Calculated properties

At the DFT (PBE) level, tetragonal In₄P₂AsSb (No. 111) shows a bulk modulus of 49 GPa. According to EAM (force field), monoclinic Co₂AgPd (No. 10) has a bulk modulus of 178 GPa. At the PET-OMat-S (machine-learned potential) level, tetragonal Co₂PtNi₉ (No. 123) shows a bulk modulus of 198 GPa. According to DFT (PBE), YInO3 (R32) has a bulk modulus of 143 GPa. According to rigid-ion Morse (force field), trigonal Ba₂SrTi₃O₉ (No. 156) (remark: doubtful) has a bulk modulus of 164 GPa. At the DFT (r2SCAN) level, Mg2Si (Fm-3m) shows a bulk modulus of 58 GPa. In experiments on it, the bulk modulus is 55 GPa. At the PET-OMat-S (machine-learned potential) level, TiNb2N3 (P4/mmm) shows a bulk modulus of 275 GPa. At the PET-OMat-S (machine-learned potential) level, cubic TiMoMn₂ (No. 225) shows a bulk modulus of 218 GPa. According to PBE+D3(BJ), β-gallium(II) sulfide (No. 194) has a bulk modulus of 35 GPa. Experiment gives it a bulk modulus of 37 GPa. At the AM05 level, L12 NiAu3 (Pm-3m) shows a bulk modulus of 183 GPa. At the PET-OMat-S (machine-learned potential) level, orthorhombic MnFe₂Pt₄Ni₅ (No. 47) shows a bulk modulus of 177 GPa. At the SevenNet-l3i5 (machine-learned potential) level, rhombohedral Pb₂HfNbO₆ (No. 160) shows a bulk modulus of 131 GPa.